{"compound": "tetragonal CaMgZr2N4", "space_group": "#119", "method": "DFT-HSE06", "calculated minimum direct band gap [eV]": 1.21}
{"compound": "hexagonal TaBeB", "space_group": "#187", "method": "DFT-PBEsol", "volume [A^3/atom]": 9.8}
{"compound": "Fe3Se2S4", "space_group": "P21/c", "method": "DFT-HSE06", "calculated minimum direct band gap [eV]": 2.42}
{"compound": "tetragonal ordered InI0.5Br0.5", "space_group": "#123", "method": "r²SCAN+rVV10", "enthalpy of formation [eV/atom]": -0.57}
{"compound": "rhombohedral RbK3TiS4", "space_group": "#160", "method": "DFT-HSE06", "net magnetic moment μ [μB/atom]": 0.00}
{"compound": "orthorhombic Na3AlAs2", "space_group": "#72", "method": "r²SCAN+rVV10", "enthalpy of formation [eV/atom]": -0.65}
{"compound": "hexagonal Ba3CrN3", "space_group": "#176", "method": "DFT-PBE", "net magnetic moment μ [μB/atom]": 0.00}
{"compound": "monoclinic Ba2Sr4N3H3", "space_group": "#12", "method": "DFT-r2SCAN", "ion-clamped dielectric constant (r²SCAN)": 5.53}
{"compound": "orthorhombic SrGeTeS", "space_group": "#31", "method": "DFT-r2SCAN", "density [g/cm3]": 4.73, "energy above the convex hull of competing phases [meV/atom]": 99, "cohesive energy per atom [eV/atom]": 3.89}
{"compound": "Sc3N2S", "space_group": "P-3m1", "method": "phonons alone in r²SCAN, at 300 K", "r2SCAN electron mean free path at room temperature [nm]": 13.2}
{"compound": "orthorhombic YB2C", "space_group": "#51", "method": "PBEsol, Reuss's bound at 300 K", "bulk modulus in the Reuss approximation at room temperature calculated with the PBEsol functional [GPa]": 157}
{"compound": "rocksalt ZrC", "method": "r²SCAN, at 300 K with vibrations", "equilibrium volume at room temperature (r2SCAN + phonons) [A^3/atom]": 13.18, "measured": "volume 12.98 Å³/atom (298 K, diffraction)"}
{"compound": "tetragonal YCo2BeSi", "space_group": "#123", "method": "DFT-r2SCAN", "net magnetic moment μ [μB/atom]": 0.00}
{"compound": "tetragonal SrCdSbH", "space_group": "#129", "method": "PET-OMAD, quasi-harmonic to first order, on a structure that the potential relaxed and DFT didn't", "thermodynamic Grüneisen parameter at room temperature computed with a machine-learned interatomic potential": 1.71, "thermal pressure coefficient αK_T at room temperature (MLIP) [MPa/K]": 2.67}
{"compound": "rocksalt LaSe", "method": "anisotropic Eliashberg theory in PBEsol", "anisotropic Eliashberg T_c [K]": 0.1, "measured": "superconducting temperature 1.02 K (NaCl type)"}
{"compound": "rhombohedral K3Ag3Sb2", "space_group": "#166", "method": "DFT-r2SCAN", "net magnetic moment μ [μB/atom]": 0.00}
{"compound": "tetragonal SrMg2Ir2", "space_group": "#139", "system": "wavelength: 633, thickness: 10", "method": "r²SCAN, for the best-conducting or the mean polarisation", "remark": "above a zero of ε1 at 0.23 eV that is too damped to count", "lowest plasmon energy ħω_p (highest-conductivity or averaged polarization) [eV]": 9.49}
{"compound": "rhombohedral LaHfP2", "space_group": "#166", "method": "PBEsol, Reuss's bound at 300 K", "bulk modulus in the Reuss approximation at room temperature calculated with the PBEsol functional [GPa]": 107.7}
{"compound": "hexagonal ScRu6P4", "space_group": "#187", "method": "DFT-r2SCAN", "calculated electronic band gap [eV]": 0.00}
{"compound": "orthorhombic Ga2S3", "space_group": "#44", "method": "r²SCAN+rVV10", "density [g/cm3]": 3.65, "energy above the convex hull of competing phases [meV/atom]": -33, "cohesive energy per atom [eV/atom]": 3.87, "measured": "Ga2S3 (Cc): cohesive energy 3.92 eV per atom (heats of formation); Ga2S3 (α, monoclinic, Cc): density 3.74 g/cm³"}
{"compound": "RaSr2Ca", "space_group": "R-3m", "method": "DFT-PBEsol", "density [g/cm3]": 3.52, "N(E_F) [per eV per atom]": 1.38}
{"compound": "tetragonal MgAl2GeAs4", "space_group": "#82", "method": "DFT-HSE06", "calculated electronic band gap [eV]": 1.32}
{"compound": "half-Heusler LiMgSb", "method": "DFT-r2SCAN", "density [g/cm3]": 3.52, "energy above the convex hull of competing phases [meV/atom]": 215, "cohesive energy per atom [eV/atom]": 2.43}
{"compound": "orthorhombic LiCuWSe4", "space_group": "#23", "method": "r²SCAN+D4", "enthalpy of formation [eV/atom]": -0.57}